Computed values

compound; symmetry; system; method; remark; result; measured
Pd2Nb; Immm, No. 71; -; optB88-vdW; -; volume 15.9 A^3/atom; -
B2 AgSc; -; -; PET-MAD-S 1.6 (machine-learned potential); -; bulk modulus B0 78 GPa; -
CuAu-ordered AlGaN2; -; -; BLYP; -; calculated electronic band gap 3.15 eV; -
NiTe; P63/mmc, No. 194; in the PdTe lattice; PBE; without LO-TO splitting; highest Γ-point phonon frequency 104 cm^-1; -
D022 Ni3V; I4/mmm, No. 139; -; LDA; -; volume 10.4 A^3/atom; volume = 11.31 Å³/atom (diffraction)
zinc blende CdS; -; -; PBEsol; doubtful; mean coefficient of linear thermal expansion at T = 300 K 3.748 ppm/°C; CdS (phase not stated): linear thermal expansion coefficient = 4.2 10⁻⁶/K (polycrystal, 300 K, pressed)
D022 Al3Nb; I4/mmm, No. 139; uniaxial strain ε = -2% along [110]; PBE; -; "electronic DOS in a window of about ±0.2 eV centered on the Fermi energy 0.133 states/eV per atom; strain energy 6.280 meV atom⁻¹; stress along the uniaxial loading direction (positive for tension) -6.414 GPa"; -
AlLiGe; I41md, No. 109; -; PBEsol; without LO-TO splitting; highest Γ-point phonon frequency 385 cm^-1; -